Calculated properties

Q: What does DFT-PBEsol give for cubic Hg3PbTe4 (Pm-3m)?
A: The calculated bandgap is 0.00 eV.

In the lab, TmIn3 (Pm-3m) shows a band gap of 0 eV (metallic, no gap).
Q: What does DFT-HSE06 give for TmIn3 (Pm-3m)?
A: The calculated bandgap is 0.00 eV.

As measured, CuAlS2 (I-42d) has a band gap of 3.5 eV (optical absorption and thermoreflectance).
Task: estimate the DD-RSH-CAM result for tetragonal CuAlS2 (copper aluminum disulfide) (P-4m2).
Answer: calculated bandgap 3.35 eV

Q: What does MN12-SX give for zinc aluminate spinel (Fd-3m)?
A: The calculated bandgap is 5.97 eV.

When unstrained Se0.5Te0.5 (alloy, P3121) is measured, the optical gap is 0.75 eV (approximate, nominal composition, optical absorption).
Q: What does HSE06+D3 give for triclinic TeSe (P1) (+1% [100] uniaxial strain)?
A: The calculated bandgap is 1.38 eV.

Q: What does DSH give for orthorhombic C4H11NO2Te (Pmn2_1)?
A: The calculated bandgap is 6.53 eV.

Q: What does DFT-r2SCAN give for Sn4Ge3Si3 (Imm2) (-4.5% biaxial strain in the (001) plane)?
A: The calculated bandgap is 0.00 eV.

Q: What does DFT-PBEsol give for trigonal TiTaNbMo6 (P312)?
A: The calculated bandgap is 0.00 eV.

Q: What does r2SCAN+D3(BJ) give for triclinic C24H12Cl6 (P-1) (remark: doubtful: the cell isn't fully relaxed)?
A: The calculated bandgap is 1.63 eV.

Task: estimate the LAK result for trigonal Al3NAs2 (P3m1).
Answer: calculated bandgap 0.00 eV

Task: estimate the DFT (LDA) result for Y3Zn2Ga (P-3m1).
Answer: calculated bandgap 0.00 eV

Task: estimate the r2SCANh result for monoclinic Cu2NiO2 (C2/c) (AFM ↑↓↑↓) (remark: doubtful).
Answer: calculated bandgap 1.49 eV